Calculated properties

α-quartz O2Si (P3_121) | DFT-PBE | calculated direct band gap: 5.897 eV; vs experimental value: O2Si (P42/mnm): optical gap 8.75 eV (single crystal, 290 K, optical absorption threshold)
w-BN (P6_3mc), uniaxial [0001] strain of +2% | DFT-PBE | calculated direct band gap: 7.892 eV; vs experimental value: BN (hexagonal (h-BN), P63/mmc): smallest direct gap 6.45 eV (film, doped, 300 K, photocurrent excitation spectroscopy)